When unstrained ZrC (cubic (A1), Fm-3m) is measured, the resistivity is 42 μΩ cm. We ran r2SCAN on rocksalt zirconium carbide (Fm-3m) (+1.5% equibiaxial strain in (001)) and found that its electrical resistivity at 300 K is 20 micro-ohm cm. When BaCd (Pm-3m) is calculated with r2SCAN, the electrical resistivity at 300 K is 26 micro-ohm cm. Experiment gives Lu (P63/mmc) a resistivity of 58.2 μΩ cm (hcp, 298 K). When Lu (P63/mmc) is calculated with r2SCAN, the electrical resistivity at 300 K is 51 micro-ohm cm. When B2 MgLa (Pm-3m) (ε_[001] = -2%, uniaxial) is calculated with r2SCAN, the electrical resistivity at 300 K is 60 micro-ohm cm. When L11 PtCu (ε_[0001] = +4.5%, uniaxial) is calculated with PBEsol, the electrical resistivity at 300 K is 4 micro-ohm cm. Experiment gives Pt2Si (I4/mmm) a resistivity of 35.2 μΩ cm (film, 295 K, four-point probe). We ran PBEsol on alpha-diplatinum silicide (+0.5% equibiaxial strain in (001)) and found that its electrical resistivity at 300 K is 4 micro-ohm cm. As measured, unstrained LaB6 (CaB6 type, Pm-3m) has a resistivity of 15 μΩ cm. When LaB6 (Pm-3m) (-2.4% biaxial strain in the (001) plane) is calculated with PBEsol, the electrical resistivity at 300 K is 6 micro-ohm cm. We ran PBEsol on LaPt5 (P6/mmm) and found that its electrical resistivity at 300 K is 21 micro-ohm cm. As measured, RhO2 (P42/mnm) has a resistivity of 80 μΩ cm (film, 295 K). We ran PBEsol on rhodium dioxide (P42/mnm) and found that its electrical resistivity at 300 K is 10 micro-ohm cm. When Ti2AlN (P63/mmc) is measured, the resistivity is 39 μΩ cm (295 K). When MAX-phase Ti2AlN is calculated with PBEsol, the electrical resistivity at 300 K is 18 micro-ohm cm. When TiAl3-type TaGa3 (-1.2% equibiaxial strain in (001)) is calculated with PBEsol, the electrical resistivity at 300 K is 25 micro-ohm cm. When TiRu (Pm-3m) (on the lattice of HfRu) is calculated with PBEsol, the electrical resistivity at 300 K is 10 micro-ohm cm. When AlRu (Pm-3m) is measured, the resistivity is 14.3 μΩ cm (polycrystal, 300 K, van der Pauw). When AlRu (P63/mmc) is calculated with r2SCAN, the electrical resistivity at 300 K is 4 micro-ohm cm. Experiment gives NbN (phase not stated) a resistivity of 78 μΩ cm. We ran r2SCAN on δ′-niobium nitride (P63/mmc) and found that its electrical resistivity at 300 K is 18 micro-ohm cm. We ran PBEsol on TaWAl6 (Cmmm) and found that its electrical resistivity at 300 K is 48 micro-ohm cm. Experimentally, YIn3 (Pm-3m) at ambient pressure has a resistivity of 8 μΩ cm (single crystal, 295 K, four-wire resistance). When AuCu3-type YIn3 (Pm-3m) (at 2 GPa) is calculated with PBEsol, the electrical resistivity at 300 K is 12 micro-ohm cm. In the lab, unstrained Ag (Fm-3m) shows a resistivity of 1.62 μΩ cm (bulk). We ran PBEsol on dhcp silver (-3% equibiaxial strain in (0001)) and found that its electrical resistivity at 300 K is 2 micro-ohm cm. When NiAs-type NiTe (P63/mmc) is calculated with r2SCAN, the electrical resistivity at 300 K is 19 micro-ohm cm. When ordered Hf0.5Ti0.5N (P-6m2) is calculated with r2SCAN, the electrical resistivity at 300 K is 24 micro-ohm cm. When TaW (Pm-3m) is calculated with r2SCAN, the electrical resistivity at 300 K is 7 micro-ohm cm. In experiments on unstrained Ba (Im-3m), the resistivity is 36 μΩ cm (293 K, electrical conductivity). We ran PBEsol on barium (Im-3m) (ε_[111] = +2.4%, uniaxial) and found that its electrical resistivity at 300 K is 31 micro-ohm cm. Measurements on MoC (phase not stated) at ambient pressure find a resistivity of 49 μΩ cm (293 K). We ran PBEsol on WC-type molybdenum monocarbide (at 5 GPa) and found that its electrical resistivity at 300 K is 7 micro-ohm cm. Measurements on Ti2AlC (P63/mmc) find a resistivity of 36 μΩ cm (295 K). We ran PBEsol on Ti2AlC MAX phase (P63/mmc) and found that its electrical resistivity at 300 K is 11 micro-ohm cm. We ran PBEsol on rock-salt HfB (Fm-3m) and found that its electrical resistivity at 300 K is 9 micro-ohm cm. We ran PBEsol on LiAg7 (Fm-3m) (lattice fixed to that of LiPt7) and found that its electrical resistivity at 300 K is 2 micro-ohm cm. Experiment gives unstrained Sn (I41/amd) a resistivity of 11.5 μΩ cm (293 K, bulk). We ran PBEsol on beta-tin (+0.8% equibiaxial strain in (001)) and found that its electrical resistivity at 300 K is 10 micro-ohm cm. When Hf2Au (I4/mmm) (+2.4% biaxial strain parallel to (001), zero out-of-plane strain) is calculated with PBEsol, the electrical resistivity at 300 K is 38 micro-ohm cm. In the lab, NiB (Cmcm) shows a resistivity of 50 μΩ cm (298 K). We ran PBEsol on nickel monoboride (Cmcm) and found that its electrical resistivity at 300 K is 10 micro-ohm cm. When unstrained YB2 (P6/mmm) is measured, the resistivity is 39 μΩ cm (300 K). We ran r2SCAN on AlB2-type yttrium diboride (P6/mmm) (-3.6% biaxial strain parallel to (0001), zero out-of-plane strain) and found that its electrical resistivity at 300 K is 12 micro-ohm cm. Experimentally, unstrained Ta (bcc, Im-3m) has a resistivity of 13.1 μΩ cm. When body-centered cubic tantalum (+0.5% equibiaxial strain in (001)) is calculated with PBEsol, the electrical resistivity at 300 K is 13 micro-ohm cm. When molybdenum phosphide (P-6m2) (at 16 GPa) is calculated with r2SCAN, the electrical resistivity at 300 K is 9 micro-ohm cm. Measurements on unstrained IrO2 (rutile, P42/mnm) find a resistivity of 49 μΩ cm (300 K). When IrO2 (P42/mnm) (-2.25% biaxial strain in the (100) plane) is calculated with PBEsol, the electrical resistivity at 300 K is 8 micro-ohm cm.